DFT results

LiTaIrAl (F-43m), +4.5% biaxial strain in the (001) plane; DFT-LDA; volume 14.6 Å³ per atom
Ti2MnFePt4 (Cmmm); DFT (PBEsol); volume 14.2 Å³ per atom
CsRb2MgI5 (Immm); r2SCAN meta-GGA; volume 47.0 Å³ per atom
stannite-type Ag2ZnGeS4; PET-OMat-S (machine-learned potential); volume 22.0 Å³ per atom
Nb3Rh (Fm-3m); r2SCAN meta-GGA; volume 16.7 Å³ per atom [measured: Nb3Rh (Pm-3n): volume 16.73 Å³/atom (diffraction)]
GaAl3N3As (P3m1), -2.4% biaxial strain in the (0001) plane; HSE12s; volume 12.5 Å³ per atom
BeZn3S4 (I-42m); PET-OMAD-S (machine-learned potential); volume 17.8 Å³ per atom
InAl2B2N5 (Imm2), +3% uniaxial strain along [001]; r2SCAN meta-GGA; volume 9.3 Å³ per atom